Compound	Symmetry	Theory	Cell volume per atom [Å³ per atom]	measured
Tl4Nb4O13	R3m	r2SCAN+rVV10	14.2	-
Mg2Zn3SeS4	I-4m2	r2SCAN+rVV10	21.2	-
Sr3Au4Ga4	Immm	r2SCAN meta-GGA	23.8	-
Mg15GeSe8S8	Fmm2	r2SCANh	24.6	-
FeNi4	I4/m	r2SCAN meta-GGA	10.8	-
beta-Mg2P2O7	C2/m	r2SCAN+rVV10	10.6	volume = 10.69 Å³/atom (diffraction)
CuZn2GaSe4	I-4	HSE06 hybrid DFT	22.6	-
Mg2HgZnS4	I-42m	r2SCAN meta-GGA	22.6	-